Computed values

Calculations on TaNb3N4 in Pm with DFT (PBE) yield a unit-cell parameter a of 5.655 Å, a b of 3.223 Å, a lattice constant c of 5.735 Å, a D_calc of 8.194 g cm⁻³, an avg. NN distance rNN of 2.053 Å and a conventional unit-cell parameter β of 90.44 °.
With PBE0, we obtain for orthorhombic CsPbBr3 in Pnma (+2.4% biaxial strain in the (001) plane, other dimensions held) a calculated energy gap of 4.36 eV.
With Stillinger-Weber (force field), we obtain for Cd2STe in P-4m2 (+0.5% (110) biaxial strain) a volume of 29.3 A^3/atom.
Calculations on In2PAs in R3m with GFN1-xTB (tight binding) (remark: without LO-TO splitting) yield a highest phonon wavenumber at q = 0 (without LO–TO splitting) of 327 cm^-1.
With RPBE, we obtain for LiTlSnSb2 in P-4m2 a density of states within about 0.2 eV of the Fermi energy of 0.270 states/eV per atom.
Calculations on silicon carbide in P-6m2 (+2% uniaxial strain parallel to [1-100]) with r2SCAN+rVV10 (remark: doubtful) yield a direction-averaged hole mass mh (harmonic mean) of 0.749 mₑ. In the lab, unstrained SiC (phase not stated) shows a hole mass of 1 m_e.
With PBE+D3, we obtain for Ag2PbAsI in P3m1 (+0.75% (0001) biaxial strain) an energy relative to the unstrained structure of 0.467 meV per atom and a mean in-plane normal stress in the tension-positive convention of 0.384 GPa.
Calculations on tetragonal strontium stannate in I4/mcm with PET-OMat-S (machine-learned potential) yield a volume of 13.8 A^3/atom. In experiments on SrSnO3 (Pnma), the volume is 13.13 Å³/atom (diffraction).